* TeZn (space group P63mc), under an applied pressure of 4 GPa: DFT (PBEsol) calculated band-gap energy 1.58 eV; vs observed: TeZn (cubic, F-43m) at ambient pressure: band gap = 2.25 eV (300 K)
* ordered MgS0.5Se0.25Te0.25 (space group P3m1), -4.5% equibiaxial strain in (0001): HSE06@PBE calculated band-gap energy 1.65 eV
* GePbSi (space group Cm): DFT-LDA calculated band-gap energy 0.00 eV
* AgK5Te3 (space group P-62m), under an applied pressure of 2 GPa: r2SCANh calculated band-gap energy 2.01 eV
* LaO7Si2Y (space group C2), at the lattice parameters of YLuSi2O7: HSEsol calculated band-gap energy 6.61 eV
* ordered In0.5Ga0.5Sb (space group P3m1), -2% [11-20] uniaxial strain: r2SCAN meta-GGA calculated band-gap energy 0.00 eV; vs observed: unstrained In0.5Ga0.5Sb (alloy, F-43m): band gap = 0.43 eV
* B3 MgO: HSE06 hybrid DFT calculated band-gap energy 5.23 eV; vs observed: MgO (NaCl type, Fm-3m): band gap = 8.0 eV
* Hf3S5Se, two-dimensional crystal: HSE06@PBE calculated band-gap energy 1.81 eV
* PbSb2O6 (space group R-3m), at 1.5 GPa: B3LYP calculated band-gap energy 3.84 eV; vs observed: PbSb2O6 (P-31m) at ambient pressure: band gap = 3.54 eV (powder, UV-vis diffuse reflectance)
* BePbSSe (space group P3m1): GW (G0W0@LDA) calculated band-gap energy 0.88 eV
* calcite-type BGaO3, +1.2% equibiaxial strain in (0001): HSE06@PBE calculated band-gap energy 5.81 eV
* Si8TaTi7 (space group Pmmm): LAK calculated band-gap energy 0.00 eV
* ordered Cd0.8Zn0.2Se0.2S0.8 (space group Cm), -1.2% [010] uniaxial strain: HSE06@PBE calculated band-gap energy 1.90 eV
* Sr (space group Im-3m): AM05 calculated band-gap energy 0.00 eV; vs observed: Sr (fcc, Fm-3m): band gap = 0 eV (a metal, no gap)
* Y2Sc3N5 (space group C2/m): DFT (PBE) (remark: doubtful: the gap is so narrow that the bands may be crossed or inverted) calculated band-gap energy 0.05 eV
* AlBInN3 (space group P3m1): GW (G0W0@PBE) calculated band-gap energy 1.98 eV
* CaH4Rb2 (space group I4/mmm), -3% biaxial strain parallel to (110), zero out-of-plane strain: WC calculated band-gap energy 3.13 eV
* Ge2In2O7 (space group Fd-3m), under an applied pressure of 6 GPa: HSE06@PBE calculated band-gap energy 3.30 eV; vs observed: Ge2In2O7 (C2/m) at ambient pressure: band gap = 4.43 eV
* MoSeTe (space group P-6m2), -4.5% biaxial strain in the (0001) plane: LDA (VWN) (remark: doubtful: the gap is so narrow that the bands may be crossed or inverted) calculated band-gap energy 0.10 eV
* BNi3 (space group Pnma), under an applied pressure of 6 GPa: SCAN calculated band-gap energy 0.00 eV; vs observed: BNi3 (Pnma) at ambient pressure: band gap = 0 eV (a metal, no gap)
* Ag2BiIPb (space group P3m1): HSE06@PBE calculated band-gap energy 0.64 eV
* Mn2Ni4InSb (space group R-3m), +1% biaxial strain in the (0001) plane: DFT (PBE) calculated band-gap energy 0.00 eV
* CoPd3Si4 (space group Pm), under an applied pressure of 8 GPa: rVV10 calculated band-gap energy 0.00 eV
* GeO6Si2 (space group C222): HSE06@PBE calculated band-gap energy 6.56 eV